Calculated properties

1. Fe2CoPd [P4/mmm]: PET-OMat-S (machine-learned potential) elastic constant C44 90.04 GPa
2. HfZr2N3(10-10) surface [P-3m1], 8.3 Å thick film: WC E_vac − E_F 3.35 eV
3. InGa3Se3S [P3m1], neutral selenium antisite on the sulfur site, 32-atom supercell, referenced to the pure elements: PBEsol+D3 (remark: doubtful: it includes the strain energy of another functional's geometry) energy of formation 0.19 eV
4. HfZr2TiSi4 [Pm], scandium replacing zirconium (site 1 of 2), sublattice concentration 1/8: DFT (PBE) electronic DOS in a window of about ±0.4 eV centered on the Fermi energy 0.364 states/eV per atom
5. Pt2Bi3Sb(0001) surface [R-3], 11.9 Å thick film: DFT (PBEsol) computed electronic band gap 0.00 eV
6. SnC [P63mc], (10-10) surface, 6.2 Å film, hydrogen-capped: DFT (PBE) valence band maximum below the vacuum level 4.63 eV
7. Hf2ZrS4Te2 [C2/m], sheet, 1 layer: optB88-vdW valence band maximum below the vacuum level 5.77 eV
8. FeB-type TiSi [Pnma]: r2SCAN meta-GGA density of states at the Fermi level 0.229 states/eV per atom
9. α-quartz SiO2(0001) surface, 9.1 Å thick film: DFT-LDA (remark: doubtful: it includes the strain energy of another functional's geometry) surface energy γ 2.54 J/m2; vs expt.: SiO2 (quartz, P3121): mean surface energy = 0.78 J/m² (powder)
10. PbSi3Ge4 [P-43m]: PET-OMAD-S (machine-learned potential) modulus of rigidity (Hill average) 30.30 GPa, Hill-averaged Young's modulus 78.87 GPa, maximum phonon frequency at Γ (simulation cell) 371.2 cm-1, SiGe–PbGe mixing energy (F-43m endmembers as reference) 61.10 meV per atom
11. SiGe [Iba2], neutral vacant silicon site, 32-site supercell: DFT (PBEsol) average nearest-neighbor outward relaxation at the defect site -0.364 angstrom, greatest distance moved by any host atom 0.979 angstrom
12. HfZrGe2O8 [Cm]: r2SCAN meta-GGA computed electronic band gap 4.24 eV
13. Si(111) surface, H-terminated 12.6 Å slab: HSE06@PBE valence band maximum below the vacuum level 5.08 eV
14. GdAgS2 [R3m], (11-20) surface, 8.8 Å film: DFT (PBE) CBM depth below vacuum 3.83 eV
15. Co3NiSiGe [Pm]: r2SCAN meta-GGA electronic DOS in a window of about ±0.4 eV centered on the Fermi energy 0.560 states/eV per atom, spin polarization near the Fermi level -29.95 %, highest spin moment of any atom 1.197 μB, Co3NiGe2–Co3NiSi2 mixing energy (Pm endmembers as reference) 7.950 meV per atom
16. Na4IrO4(001) surface [I4/m], 7.1 Å thick film: DFT (PBE) CBM depth below vacuum 3.38 eV
17. Si3C(11-20) surface [R3m], 9.9 Å thick film: WC E_vac − E_F 4.72 eV
18. half-Heusler TiPtSn [F-43m], tantalum replacing titanium, sublattice concentration 1/8: DFT (PBEsol) unit-cell parameter a 6.164 angstrom, mean distance between the dopant and its 4 nearest neighbours 2.648 angstrom, atomic volume change ΔΩ/Ω_0 0.486 %
19. SnSi2O6 [C2], antimony replacing tin, sublattice concentration 1/4: PBE+D3 total spin moment m_s of the cell 1 μB, highest spin moment of any atom 0.497 μB
20. CdInAlO4 [R3m], (11-20) surface, 5.0 Å film: DFT (PBE) mean nearest-neighbour distance 1.958 angstrom, slab thickness d between the centres of the outermost atoms 3.933 angstrom, separation of the closest pair of atoms 1.776 angstrom
21. Fe(001) surface [Fm-3m], 8.5 Å thick film: DFT (PBEsol) (remark: doubtful) electronic DOS in a window of about ±0.2 eV centered on the Fermi energy 2.246 states/eV per atom
22. IrPt7 [Cmmm], neutral vacant iridium site, Pt-rich limit, 32-atom supercell: DFT (PBEsol) energy of formation 0.85 eV
23. HfO2 [P42/nmc], (100) surface, 10.8 Å film: DFT (PBE) CBM depth below vacuum 2.01 eV; vs expt.: HfO2 (phase not stated): electron affinity = 2.7 eV
24. Pd2Au3Ag(100) surface [C2/m], 11.6 Å thick film: PET-OMAD-S (machine-learned potential) surface energy γ 1.15 J/m2
25. HfTaCN(11-20) surface [R3m], 9.5 Å thick film: DFT (PBEsol) electronic DOS in a window of about ±0.2 eV centered on the Fermi energy 0.298 states/eV per atom
26. Cs2TlInI4 [P2/m]: DFT (PBEsol) computed electronic band gap 2.39 eV
27. PbHgTe2 [R3m], 2D slab, number of layers: 1: r²SCAN+D3(BJ) direction-averaged hole mass m_h (harmonic mean) 0.113 m_0
28. Pb2SSe(100) surface [Pmn21], 4.3 Å thick film: HSEsol computed electronic band gap 2.25 eV; vs expt.: bulk PbS0.5Se0.5 (alloy, Fm-3m): band gap = 0.33 eV (300 K)
29. TiVGeSi3 [C2]: DFT (PBEsol) separation of the closest pair of atoms 2.492 angstrom
30. SnSi2Ge3 [P3m1], neutral vacant tin site, 24-atom supercell, referenced to the pure elements: WC (remark: doubtful: it includes the strain energy of another functional's geometry) energy of formation 1.64 eV
31. SrGaAl2Si(11-20) surface [P-3m1], 6.3 Å thick film: DFT (PBE) mean nearest-neighbour distance 2.641 angstrom, slab thickness d between the centres of the outermost atoms 4.539 angstrom, separation of the closest pair of atoms 2.461 angstrom
32. PtPdSi2(010) surface [Pmc21], 18.0 Å thick film: DFT (PBEsol) electronic DOS in a window of about ±0.2 eV centered on the Fermi energy 0.434 states/eV per atom